Computed values

Q: What does PBEsol give for spinel nickel germanate (remark: doubtful)?
A: The energy of formation is -1.0 eV/atom.

Q: What does PBEsol give for Ta₂WSi₆ (C222) (remark: doubtful: it includes the strain energy of another functional's geometry)?
A: The energy of formation is -0.5 eV/atom.

Q: What does PBE+D3 give for AgLiS (Cmcm) (remark: doubtful: it includes the strain energy of another functional's geometry)?
A: The energy of formation is -0.7 eV/atom.

Task: estimate the PBE result for cesium strontium iodide (CsSrI₃) (P1).
Answer: energy of formation -1.8 eV/atom

Task: estimate the optB88-vdW result for NaLiCu₂Se₂ (P4mm).
Answer: energy of formation -0.7 eV/atom

Q: What does LDA give for InGa₃Al₂P₆ (C2) (remark: doubtful: it includes the strain energy of another functional's geometry)?
A: The energy of formation is -0.4 eV/atom.

Q: What does PBE give for ZnCdTi2O6 (R3) (remark: doubtful: it includes the strain energy of another functional's geometry)?
A: The energy of formation is -2.3 eV/atom.

Q: What does r2SCAN give for defect chalcopyrite CdGa2Se4 (I-4)?
A: The energy of formation is -0.8 eV/atom.

Task: estimate the rev-vdW-DF2 result for a sheet of GeBi₂Se₂Te₂ (R3m) (1 ML).
Answer: energy of formation -0.2 eV/atom

Q: What does PET-OMat-S (machine-learned potential) give for Hf₃CN₂ (Immm)?
A: The energy of formation is -1.6 eV/atom.

Task: estimate the PBE+D3(BJ) result for AlIn3N4 (P3m1).
Answer: energy of formation -0.3 eV/atom

Task: estimate the PBE+D3(BJ) result for Ga₃Sn (Cm) (remark: doubtful: it includes the strain energy of another functional's geometry).
Answer: energy of formation 0.0 eV/atom

Q: What does PET-OMat-S (machine-learned potential) give for Cu3Au-type TiZn₃?
A: The energy of formation is -0.2 eV/atom.

Q: What does PBEsol give for Sc2GaAlN4 (I-4)?
A: The energy of formation is -1.3 eV/atom.

Task: estimate the PBEsol result for Ge5C3 (Cm).
Answer: energy of formation 0.6 eV/atom

Task: estimate the PBEsol result for rock-salt zirconium nitride (remark: doubtful: it includes the strain energy of another functional's geometry).
Answer: energy of formation -2.0 eV/atom
In experiments on it, the formation enthalpy is -87 kcal/mol, or -1.89 eV/atom (298 K).

Task: estimate the PBE+D3(BJ) result for CaFCl (P63/mmc) (remark: doubtful: it includes the strain energy of another functional's geometry).
Answer: energy of formation -3.4 eV/atom

Q: What does PBE+D3(BJ) give for a sheet of ZrTiSe4 (P2/m) (1 layer)?
A: The energy of formation is -1.1 eV/atom.

Q: What does PBEsol give for SiGeC₂ (P4̄m2)?
A: The energy of formation is 0.1 eV/atom.

Q: What does PET-OMAD-S (machine-learned potential) give for LuYPCl (R3m) (remark: doubtful: it relaxed to a cell whose proportions differ from the given one's by over 8%)?
A: The energy of formation is -1.5 eV/atom.

Q: What does PBE+D3(BJ) give for MgZnGeSiO₆ (R3)?
A: The energy of formation is -2.2 eV/atom.

Task: estimate the BLYP result for TiAuCu₂ (P4/mmm) (remark: doubtful: it includes the strain energy of another functional's geometry).
Answer: energy of formation 0.0 eV/atom

Q: What does PBE give for KNaTeO₃ (P3) (remark: doubtful: it includes the strain energy of another functional's geometry)?
A: The energy of formation is -1.5 eV/atom.

Q: What does PBE give for Hf₂ZrSn₃N₈ (C2/m)?
A: The energy of formation is -0.6 eV/atom.

Q: What does SevenNet-0 (machine-learned potential) give for Mg₃CdH₈ (Cmmm)?
A: The energy of formation is -0.1 eV/atom.

Task: estimate the SevenNet-l3i5+D3(BJ) (machine-learned potential) result for Ta₆NbSbN₈O₈ (P1).
Answer: energy of formation -1.7 eV/atom

Q: What does PET-OMat-S+D3(BJ) (machine-learned potential) give for HfZr₂GeSi₂N₈ (Pm)?
A: The energy of formation is -1.1 eV/atom.

Q: What does PBEsol give for Si3Ge2Sn (P3m1)?
A: The energy of formation is 0.1 eV/atom.

Task: estimate the rVV10 result for CrB-type calcium monosilicide (Cmcm) (remark: doubtful: it includes the strain energy of another functional's geometry).
Answer: energy of formation -0.5 eV/atom
Experimentally, CaSi (Cmcm) has a formation enthalpy of -99.2 kJ/mol (give or take 0.023, at 298 K, from vapour pressures by Knudsen effusion).

Task: estimate the LDA result for Rb2CaSnCl5Br (Amm2).
Answer: energy of formation -2.0 eV/atom

Task: estimate the PET-OMat-S (machine-learned potential) result for Ta₃Pb₃SeS₅ (P31m).
Answer: energy of formation -0.8 eV/atom

Q: What does SevenNet-0+D3(BJ) (machine-learned potential) give for a sheet of In₃GaSe₄ (Pm) (1 ML)?
A: The energy of formation is -0.4 eV/atom.